Calculated properties

PdBaLi [Pnma] by DFT (r2SCAN) => calculated energy band gap 0.0 eV
Tl4ZrS4 [P-421c] by hybrid DFT (HSE06) => calculated energy band gap 2.4 eV
GaInS2 [Cmc21] by hybrid DFT (HSE06) => calculated energy band gap 2.2 eV
InScSe2 [R-3m] by HSE06+D3 => calculated energy band gap 0.3 eV
FeSi64 [P-43m] by hybrid DFT (HSE06) => calculated energy band gap 0.8 eV
perovskite RhBiO3 by hybrid DFT (HSE06) => calculated energy band gap 1.7 eV [experiment: band gap 1.3 eV (powder, diffuse reflectance)]
Ir15ThLa15CaO48 [P1] by r²SCANh => calculated energy band gap 2.0 eV
SnCd14Te16 [I-42m] by hybrid DFT (HSE06) => calculated energy band gap 1.0 eV
Tc3Ge5 [Pnna] by DFT (r2SCAN) => calculated energy band gap 0.0 eV
Bi5As11O23 [P1] by G0W0 with spin-orbit coupling => calculated energy band gap 3.4 eV
SnTiYKO6 [P21/c] by hybrid DFT (HSE06) => calculated energy band gap 4.1 eV
Ga12O17 [C2/m] by hybrid DFT (HSE06) => calculated energy band gap 3.6 eV
Ir2Y5O12 [C2/m] by DFT (r2SCAN) => calculated energy band gap 0.2 eV
Hf2CaSrO6 [Pmn21] by evGW0 => calculated energy band gap 7.1 eV
Ta2Hg2O7 [Fd-3m] by hybrid DFT (HSE06) => calculated energy band gap 2.1 eV [experiment: band gap 1.8 eV (n-type electrode)]
CdKCl3 [Pnma] by hybrid DFT (HSE06) => calculated energy band gap 5.1 eV
WLaKO5 [P212121] by hybrid DFT (HSE06) => calculated energy band gap 4.8 eV
WKO3F [P21/m] by DD-r²SCANH with spin-orbit coupling => calculated energy band gap 7.3 eV
GaYCaGeO6 [Pc] by r²SCAN+rVV10 => calculated energy band gap 4.1 eV
Rh3TlO6 [Cmmm] by DFT (r2SCAN) => calculated energy band gap 0.0 eV
ZrCeSr2O6 [R3] by hybrid DFT (HSE06) => calculated energy band gap 4.3 eV
CuSc2LiRb4P4 [I222] by hybrid DFT (HSE06) => calculated energy band gap 1.6 eV
TeSe [P3121] by hybrid DFT (HSE06) => calculated energy band gap 1.0 eV [experiment: Se0.5Te0.5 (alloy, P3121): optical gap 0.75 eV (approximate, nominal composition, optical absorption)]
Ga6CdMg16PbAg8S32 [P222] by r²SCANh => calculated energy band gap 1.6 eV